Simulation summary

CuCoAl₂ (Fm3̄m, no. 225), on the lattice of IrCoAl2; r²SCAN; net magnetic moment 0.17 μB per atom
Zn₂TeSe (P4̄m2, no. 115), +0.5% biaxial strain in the (100) plane; RPBE; energy relative to the unstrained cell 0.386 meV/atom; mean in-plane stress, positive in tension 0.427 GPa
NbTiN₂ (P4/mmm, no. 123), on the lattice of HfTiN2; rev-vdW-DF2; bulk modulus 254 GPa
Cu₃In₂AlO₆ (C2/m, no. 12), +4.5% uniaxial strain along [001], other dimensions held; PBE; mean electron effective mass 0.46 electron masses
GeC₂O₆ (C2, no. 5); vdW-DF-cx; hole mass (harmonic mean over directions) 2.041 m_e
GeSi₇ (Pm, no. 6), +4.5% shear strain between [010] and [100]; r²SCAN (remark: without LO-TO splitting); highest zone-center phonon frequency 509 cm⁻¹
Co₄GeSi (P6̄m2, no. 187); RPBE; density of states within about 0.2 eV of the Fermi level 1.016 states/eV per atom
Cs2Mg3N2S (P6/mmm); PET-OMat-S (machine-learned potential); lowest optical phonon at the zone centre (negative if imaginary) -101.7 cm⁻¹
BaSrHfZrO6 (Pmmm), -0.5% uniaxial strain along [001]; r²SCAN; volume 14.4 Å³ per atom
BaCaHf₂O₆ (Pm, no. 6), on the lattice of BaCaTi2O6; PBEsol; mean distance to the nearest neighbour 2.059 Å; mean distance from the Hf site to its 6 nearest neighbours 1.971 Å
ScIn₃O₆ (R3, no. 146), +1% uniaxial strain along [11-20]; MACE-MPA-0 (machine-learned potential); volume 13.0 Å³ per atom
WMoS₄ (Pmma, no. 51), at 2 GPa; optB88-vdW; hole mass (harmonic mean over directions) 0.620 m_e
gamma′-Cu₃Al, -0.5% biaxial strain in the (010) plane; PET-OMat-S (machine-learned potential); energy relative to the unstrained cell 0.384 meV/atom; mean in-plane stress, positive in tension -0.961 GPa
Y3AlP4 (Pm-3m); r²SCAN; formation energy -1.35 eV per atom
Cs₃ScBr₆ (Fm3̄m, no. 225); r²SCAN; density 3.519 g/cm³; mean distance to the nearest neighbour 3.044 Å; lattice constant a 12.03 Å; mean distance from the Sc site to its 6 nearest neighbours 2.647 Å
tungsten mononitride (WN) (P6₃mc, no. 186); PBE; density of states within about 0.2 eV of the Fermi level 0.713 states/eV per atom; mean Fermi velocity 3.464 10⁵ m/s; energy relative to the I4/mmm structure 11.48 meV/atom
CuZn₃O₄ (Amm2, no. 38); PBE; net magnetic moment 0.12 μB per atom
vacancy-ordered double perovskite cesium tin(IV) iodide; LDA (remark: doubtful: the gap is so narrow that the bands may be crossed or inverted); theoretical band gap 0.03 eV
indium monosulfide (InS) (Pnnm, no. 58), +3.6% biaxial strain in the (100) plane; PBE0; theoretical band gap 2.32 eV [observed: unstrained InS (Pnnm): band gap = 1.9 eV (single crystal, 300 K, optical measurements)]
ZrSnSe₄ (P3̄m1, no. 164), on the lattice of ZrSnS4; r2SCAN+D3(BJ) (remark: without LO-TO splitting); highest zone-center phonon frequency 286 cm⁻¹
CrSbCl (P3m1); rev-vdW-DF2 (remark: not the ground state); density 5.004 g/cm³; mean distance to the nearest neighbour 2.571 Å; lattice constant a 3.427 Å; lattice constant c 6.826 Å; mean distance from the Sb site to its 3 nearest neighbours 2.815 Å
WPO₅ (Pnma, no. 62); SevenNet-l3i5 (machine-learned potential); volume 14.8 Å³ per atom [observed: WPO5 (Pna21): volume = 13.67 Å³/atom (diffraction)]
Ga₂AlN₃ (I4̄m2, no. 119), +3% shear strain between [100] and [001]; PBEsol; energy relative to the unstrained cell 4.964 meV/atom; shear stress 4.793 GPa
CaSn (Cmcm, no. 63), +2% uniaxial strain along [001], other dimensions held; PBE; density of states within about 0.2 eV of the Fermi level 0.511 states/eV per atom; energy relative to the unstrained cell 2.229 meV/atom; uniaxial stress, positive in tension 1.321 GPa
CsTlI₂ (P3̄m1, no. 164); PET-MAD-S 1.6 (machine-learned potential); volume 50.3 Å³ per atom
calcite-type gallium borate, -1.2% biaxial strain in the (0001) plane; PET-MAD-S 1.6 (machine-learned potential); volume 8.5 Å³ per atom [observed: unstrained GaBO3 (R-3c): volume = 8.53 Å³/atom (100 K, diffraction)]
trinickel tetrasulfide (Ni₃S₄) (Fd3̄m, no. 227); PBEsol; density of states within about 0.4 eV of the Fermi level 0.613 states/eV per atom
tetragonal barium tungstate; PBE (remark: doubtful: it includes the strain energy of another functional's geometry); energy relative to the Cmcm structure -130.6 meV/atom
cubic cesium thallium trichloride (Fm3̄m, no. 225); LDA; hole mass (harmonic mean over directions) 0.468 m_e
Al₇Ga₂P₃As₆ (Cm, no. 8); PBEsol; shortest distance from As to its first shell of neighbours 2.437 Å; longest distance from As to its first shell of neighbours 2.457 Å
Li₂F (P3̄m1, no. 164), -0.8% uniaxial strain along [11-20]; PBE (remark: doubtful); density of states within about 0.2 eV of the Fermi level 0.135 states/eV per atom
MnPt₂Ni₉ (P3̄m1, no. 164); SevenNet-l3i5 (machine-learned potential); shear modulus (Hill average) 70.90 GPa; Young's modulus (Hill average) 189.8 GPa; elastic constant C11 319.9 GPa; elastic constant C12 152.8 GPa; elastic constant C13 124.2 GPa; elastic constant C33 325.5 GPa